According to rigid-ion Morse (force field), orthorhombic Ba2SrO3 in Cmcm has a volume of 19.6 Å³/atom.
At the SCAN+rVV10 level, tetragonal Ag3PO4 in I-42m shows a volume of 14.0 Å³/atom. In experiments on Ag3PO4 (P-43n), the volume is 13.68 Å³/atom (diffraction).
At the PBEsol level, rhombohedral Y2PdZnO6 in R-3 shows a volume of 11.5 Å³/atom.
According to r2SCAN+D3(BJ), hexagonal CdO in P63/mmc has a volume of 15.4 Å³/atom. Experimentally, CdO (Fm-3m) has a volume of 12.94 Å³/atom (diffraction).
At the r2SCAN+SOC level, Zr4Ge2CN in P-3m1 shows a volume of 16.2 Å³/atom.
At the OFR2 level, Mg2Hg2RhNi in C2 shows a volume of 19.1 Å³/atom.
According to r2SCAN, Ca2V2O7 in P-1 (+1.5% uniaxial strain along [010]) has a volume of 13.3 Å³/atom.
At the optB88-vdW level, monoclinic Li4Sr3SnPbN6 in Cm shows a volume of 15.4 Å³/atom.